Calculated properties

According to r2SCAN+rVV10, a Pt-for-Te substitution (Pt_Te) (3-fold site) in β-diarsenic tritelluride (1 in every 21 substituted) has a theoretical largest gap near EF of 0.217 eV and a theoretical energy gap between occupied and unoccupied states of 0.217 eV. When undoped As2Te3 (monoclinic, C2/m) is measured, the band gap is 1.0 eV (0 K).
At the hybrid DFT (HSE06) level, a Pb-for-Li substitution (Pb_Li) (site 1 of 3) in Li5ReO6 (lithium rhenium oxide) [C2/m] (1 in every 20 substituted) shows a theoretical largest gap near EF of 1.389 eV, a theoretical energy gap between occupied and unoccupied states of 1.000 eV, a total spin moment per cell of 1 Bohr magnetons and a maximum spin magnetic moment on a single atom of 0.365 Bohr magnetons.
According to hybrid DFT (HSE06), a neutral vacant Rb site (Va_Rb) in RbCrI3 (rubidium chromium iodide) [P-1] (periodic cell with 30 atoms) has a theoretical largest gap near EF of 0.608 eV, a total spin moment per cell of 23 Bohr magnetons and a maximum spin magnetic moment on a single atom of 3.683 Bohr magnetons.
At the hybrid DFT (HSE06) level, a Br-for-S substitution (Br_S) (site 8 of 8) in Cd3HgS4 (cadmium mercury sulfide) [P1] (1 in every 16 substituted) shows a theoretical largest gap near EF of 1.507 eV and a theoretical energy gap between occupied and unoccupied states of 0.000 eV.
According to RS-DDH, a neutral vacant Al site (Va_Al) in AlB3N4 [P-43m] (periodic cell with 64 atoms) (remark: doubtful) has a theoretical largest gap near EF of 2.581 eV.
According to r2SCAN0, a Ti-for-Y substitution (Ti_Y) (6-fold site) in Y7FeI12 (yttrium iron iodide) [R-3] (1 in every 14 substituted) has a theoretical largest gap near EF of 1.070 eV, a theoretical energy gap between occupied and unoccupied states of 1.070 eV, a total spin moment per cell of 1 Bohr magnetons and a maximum spin magnetic moment on a single atom of 2.186 Bohr magnetons.
According to hybrid DFT (HSE06), a neutral vacant O site (Va_O) (site 2 of 4) in Pb2HfTiO6 (lead hafnium titanium oxide) [Cm] (periodic cell with 30 atoms) (remark: doubtful) has a theoretical largest gap near EF of 1.637 eV.
According to HISS, Rb substituting for Ba (site 2 of 2) in Ba2MnO3 [C2/c] (1 in 8) (remark: not the ground state; doubtful) has a theoretical largest gap near EF of 2.569 eV.
According to r2SCAN+D3(BJ), a neutral vacant S site (Va_S) in KCuS (potassium copper sulfide) [P6_3/mmc] (periodic cell with 24 atoms) has a theoretical largest gap near EF of 1.088 eV and a theoretical energy gap between occupied and unoccupied states of 1.088 eV.
At the hybrid DFT (HSE06) level, Cu substituting for Hg (site 3 of 3) in Hg3Zn3SeTe5 [Pm] (1 in 6) shows a theoretical largest gap near EF of 0.654 eV and a theoretical energy gap between occupied and unoccupied states of 0.000 eV.
At the DFT (r2SCAN) level, a S-for-Te substitution (S_Te) in Cd2HgSe2Te [Imm2] (1 in every 5 substituted) shows a theoretical largest gap near EF of 0.382 eV and a theoretical energy gap between occupied and unoccupied states of 0.382 eV.
At the hybrid DFT (HSE06) level, InGa3AlN5 (indium gallium aluminum nitride) [R3m] shows a theoretical largest gap near EF of 2.067 eV and a theoretical energy gap between occupied and unoccupied states of 2.067 eV.
At the WC level, an As-for-Te substitution (As_Te) (site 2 of 2) in Cd5SeTe4 [I-4m2] (1 in every 12 substituted) shows a theoretical largest gap near EF of 0.466 eV and a theoretical energy gap between occupied and unoccupied states of 0.000 eV. Experimentally, undoped Cd5SeTe4 (alloy, F-43m) has a band gap of 1.43 eV (photoluminescence).
At the DD-r2SCANH level, a Se-for-S substitution (Se_S) (site 1 of 2) in In3Ga3S2Te4 [Cm] (1 in every 6 substituted) shows a theoretical largest gap near EF of 1.977 eV and a theoretical energy gap between occupied and unoccupied states of 1.977 eV.
At the B3PW91 level, a Hg-for-Al substitution (Hg_Al) (site 2 of 4) in kyanite (Al2SiO5) [P-1] (1 in every 8 substituted) shows a theoretical largest gap near EF of 3.914 eV, a theoretical energy gap between occupied and unoccupied states of 1.664 eV, a total spin moment per cell of 1 Bohr magnetons and a maximum spin magnetic moment on a single atom of 0.307 Bohr magnetons. Experiment gives undoped Al2SiO5 (kyanite, P-1) a band gap of 9.4 eV (300 K, normal-incidence specular reflectance).
According to hybrid DFT (HSE06), copper zinc tin sulphide [Pmn2_1] (remark: doubtful) has a theoretical largest gap near EF of 1.264 eV.
According to DFT (LDA), c-sodium tetraselenophosphate has a theoretical largest gap near EF of 1.038 eV and a theoretical energy gap between occupied and unoccupied states of 1.038 eV.
According to r2SCAN+rVV10, a Hf-for-Ti substitution (Hf_Ti) in ramsdellite titanium(IV) oxide [Pnma] (1 in every 8 substituted) has a theoretical largest gap near EF of 3.039 eV and a theoretical energy gap between occupied and unoccupied states of 3.039 eV. Experiment gives undoped TiO2 (anatase, I41/amd) a band gap of 3.2 eV (bulk).
According to DFT (r2SCAN), a neutral Ti interstitial in Ti3SiO8 [Cm] (36-atom cell) has a theoretical largest gap near EF of 2.800 eV and a theoretical energy gap between occupied and unoccupied states of 0.075 eV.
At the DFT (LDA) level, a Sb-for-Te substitution (Sb_Te) (site 4 of 4) in MgCd4SeTe4 [Cm] (Sb doping level: 12.5%) shows a theoretical largest gap near EF of 0.418 eV and a theoretical energy gap between occupied and unoccupied states of 0.000 eV.
At the GW (G0W0 from r2SCAN) level, Al5NP4 [I-4] shows a theoretical largest gap near EF of 2.378 eV and a theoretical energy gap between occupied and unoccupied states of 2.378 eV.
According to DD-RSH-CAM, a neutral vacant Al site (Va_Al) (site 1 of 2) in Ga3Al2As4Sb [Cm] (periodic cell with 30 atoms) (remark: doubtful: the moment doesn't fit the electron count, so bands are partly filled on this k-mesh) has a theoretical largest gap near EF of 1.045 eV, a theoretical energy gap between occupied and unoccupied states of 0.000 eV, a total spin moment per cell of 0.750 Bohr magnetons and a maximum spin magnetic moment on a single atom of 0.273 Bohr magnetons.
At the DFT (PBEsol) level, Zn14MgSi13O42 [R3] shows a theoretical largest gap near EF of 3.700 eV and a theoretical energy gap between occupied and unoccupied states of 0.000 eV.
At the hybrid DFT (HSE06) level, InSiTe3 [P-31m] shows a theoretical largest gap near EF of 0.937 eV and a theoretical energy gap between occupied and unoccupied states of 0.937 eV.
According to hybrid DFT (HSE06), a Te-for-Se substitution (Te_Se) in Ag2CdSnSe4 (silver cadmium tin selenide) [I-42m] (1 in every 20 substituted) has a theoretical largest gap near EF of 0.703 eV and a theoretical energy gap between occupied and unoccupied states of 0.703 eV.
According to MS-PBEl, an I-for-Se substitution (I_Se) (site 4 of 6) in CaAsSe3 [P1] (1 in every 18 substituted) (remark: doubtful: the cell, or its vacuum, may be too small for this result) has a theoretical largest gap near EF of 0.316 eV.
At the DFT (PBEsol) level, a Si-for-Ge substitution (Si_Ge) (9-fold site) in Ta4Pt5Ge5 (tantalum platinum germanide) [P1] (1 in every 10 substituted) (remark: doubtful: it relaxed to a cell whose proportions differ from the given one's by over 8%) shows a theoretical largest gap near EF of 1.011 eV and a theoretical energy gap between occupied and unoccupied states of 1.011 eV.
At the hybrid DFT (HSE06) level, a Se-for-Cl substitution (Se_Cl) (next to 5 Ag and 1 Na) in NaAg2Cl3 (sodium silver chloride) [I4/mmm] (1 in every 15 substituted) shows a theoretical largest gap near EF of 2.358 eV and a theoretical energy gap between occupied and unoccupied states of 0.000 eV.
According to DFT (LDA), an O-for-P substitution (O_P) (site 2 of 3) in GaAl5P6 (gallium aluminum phosphide) [P31m] (1 in every 18 substituted) has a theoretical largest gap near EF of 0.807 eV and a theoretical energy gap between occupied and unoccupied states of 0.000 eV.
According to HISS, a Sb-for-Se substitution (Sb_Se) (site 2 of 2) in Cd2Hg3S3Se2 [Imm2] (1 in every 6 substituted) has a theoretical largest gap near EF of 0.262 eV, a theoretical energy gap between occupied and unoccupied states of 0.000 eV, a total spin moment per cell of 1 Bohr magnetons and a maximum spin magnetic moment on a single atom of 0.278 Bohr magnetons.
According to RS-DDH, Cl substituting for O (site 3 of 4) in Gd2Mo3O12 [P-421m] (1 in 24) (remark: doubtful) has a theoretical largest gap near EF of 3.333 eV.
At the PBEsol0 level, a neutral vacant Se site (Va_Se) (site 1 of 2) in Cd2ZnS2Se [Cm] (periodic cell with 24 atoms) shows a theoretical largest gap near EF of 2.357 eV and a theoretical energy gap between occupied and unoccupied states of 2.357 eV.